DFT results

DFT (r2SCAN) run on SrMgCd2O4 (space group Pmn21) (remark: without LO-TO splitting) finished: highest Γ-point phonon frequency = 557 1/cm
r²SCAN+U run on VRh11O18 (space group P3) finished: minimum optical phonon frequency at q = 0 = 102 1/cm
DFT (r2SCAN) run on Al3Ca (space group R-3m) finished: density = 2.48 g cm⁻³, energy relative to competing phases = 8 meV per atom, E_coh per atom = 3.49 eV atom⁻¹, density of states at the Fermi level = 0.42 per eV per atom
DFT (r2SCAN) run on Al2WN4 (space group I-42d) finished: formation energy = -1.03 eV atom⁻¹
DFT (r2SCAN) run on half-Heusler NiYSb finished: average volume per atom = 21.1 A^3/atom; vs measured: volume = 20.96 Å³/atom (diffraction)
DFT (r2SCAN) run on Au2YO4 (space group I41/a) finished: density = 10.06 g cm⁻³, energy relative to competing phases = 32 meV per atom, E_coh per atom = 4.64 eV atom⁻¹
DFT (r2SCAN) run on Mg2ZnF6 (space group Cmmm), temperature: 300 finished: largest eigenvalue of κ_lat (r2SCAN, phonon BTE, T = 300 K) = 13.52 W/mK, isotopically pure average lattice thermal conductivity at room temperature (r2SCAN, BTE) = 9.48 W/mK, four-phonon contribution to the total scattering rate of heat-carrying phonons at room temperature (BTE, r2SCAN) = 9.0 %, mean free path above which phonons carry half of the heat at room temperature (Boltzmann transport, r²SCAN) = 13.4 nm, lattice contribution to the thermal conductivity along a at room temperature (Boltzmann transport, r2SCAN functional) = 8.47 W/mK, lattice thermal cond. κ_latt ∥ b (T = 300 K, r2SCAN, Boltzmann eq.) = 6.09 W/mK
r²SCAN+U run on Cu3GeTa2NbO11 (space group C2221) finished: formation energy = -2.25 eV atom⁻¹